Simulation summary

cubic BiLi3 by DFT-HSE06 => volume 18.5 Å³ per atom
Ta7WBTe in Cmcm by the learned potential PET-MAD, at its own relaxed structure and not DFT's => volume in a learned potential, at its own relaxed structure 17.44 Å³ per atom, formation energy in a learned potential, at its own relaxed structures -0.240 eV per atom, energy above rivals in a learned potential, at its own relaxed structures 51 meV per atom
B2 TlBr by DFT-r2SCAN => volume 31.9 Å³ per atom [measured: volume 31.52 Å³/atom (diffraction)]
IrZrB in Pnma, #62 by DFT-r2SCAN => volume 13.7 Å³ per atom
Cs3SbS4 in Cmc21, #36 by r²SCAN+rVV10 => volume 36.4 Å³ per atom [measured: Cs3SbS4 (Pnma): volume 36.21 Å³/atom (298 K, diffraction)]
RbAgCl3 in I4/mmm by HSEsol => volume 26.2 Å³ per atom
CeAu4Bi in P63mc by DFT-r2SCAN => calculated band gap 0.00 eV
InCs3Cl6 in P21/c, #14, start: r²SCAN by G₀W₀@r²SCAN => least direct gap by G0W0 from r2SCAN 7.14 eV, excess of the least direct gap over the band gap by G0W0 from r2SCAN 0.13 eV
LaSeBr in P-62m, #189 by DFT-PBE => net magnetic moment 0.00 μB per atom
perovskite KCoF3 in Pm-3m by DFT-r2SCAN => density 3.87 g/cm³, energy above competing phases -47 meV/atom, cohesive energy 4.26 eV/atom [measured: density 3.821 g/cm³ (cubic perovskite, 298 K, X-ray density)]
Fe2Li3O8 in C2, #5 by DFT-PBE => net magnetic moment 0.23 μB per atom
AgBa2BSe4 in C222, #21 by r²SCAN+rVV10 => calculated band gap 1.12 eV
VNaTeO6 in P3, #143 by DFT-r2SCAN => volume 12.7 Å³ per atom
matlockite-type BiOI, gap: own, wavelength: 450, thickness: 500 by r²SCAN+rVV10 with independent particles and r²SCAN+rVV10's gap, at long wavelengths => long-wave refractive index by independent particles 2.74, long-wave birefringence by independent particles 0.248
Si3P5H7 in P1, #1 by DFT-r2SCAN => net magnetic moment 0.00 μB per atom
CsAs4O6F in P1, #1 by r²SCAN+rVV10 => density 4.17 g/cm³, energy above competing phases 47 meV/atom, cohesive energy 4.11 eV/atom
Sr2FeCuP2F2 in Pccm by DFT-r2SCAN => volume 17.2 Å³ per atom
Li3BeO(PO4) in P21 by DD-r²SCANH => excess of the least direct gap over the band gap by DD-r2SCANH 0.02 eV
Li2SiF6 in P312, #149 by DFT-HSE06 => formation energy -3.26 eV per atom [measured: Li2SiF6 (P321): formation enthalpy -688.1 kcal/mol (298 K)]
RbCuC2 in P4/mmm by r²SCAN+rVV10 => density 2.96 g/cm³, energy above competing phases 306 meV/atom, cohesive energy 4.82 eV/atom
Hg2TlSbTe4 in C2, #5 by r²SCAN+rVV10 => calculated band gap 0.27 eV
InEuBS4 in Cc, #9 by r²SCAN+rVV10 => largest atomic moment 6.81 μB, magnetisation 0.53 T, lead of parallel spins over the best other order 2 meV per magnetic atom
BaTl2F8 in C2/m, #12 by G0W0 with spin-orbit coupling => calculated band gap 4.96 eV
FeSb2O6 in P1, #1 by r²SCAN+U => formation energy -1.53 eV per atom
AlGaCdTe4 in I-4, #82 by DFT-HSE06 => calculated least direct gap 2.39 eV
Ba2UO10P2 in C2/m, #12 by DFT-r2SCAN => net magnetic moment 0.00 μB per atom
BiCsO2 in Pbcm, #57 by r²SCAN+rVV10 => net magnetic moment 0.00 μB per atom
Cr2LiF6 in P42nm, #102 by r²SCAN+U => largest altermagnetic splitting 0.05 eV, mean altermagnetic splitting 0.017 eV, lead of the best altermagnetic order over the best other 1.1 meV per magnetic atom
RuOCl2 in Immm, #71 by r²SCAN+rVV10 => density 4.30 g/cm³, energy above competing phases -32 meV/atom, cohesive energy 4.03 eV/atom
ZnCdSiTe4 in I-4, #82 by DFT-r2SCAN => formation energy -0.36 eV per atom
ScPt2Ge in Pnma by DFT-r2SCAN => volume 16.8 Å³ per atom
Ga2NiCa in Cmcm, #63 by DFT-r2SCAN => density 5.51 g/cm³, energy above competing phases 5 meV/atom, cohesive energy 3.63 eV/atom, states at Fermi level 0.45 per eV per atom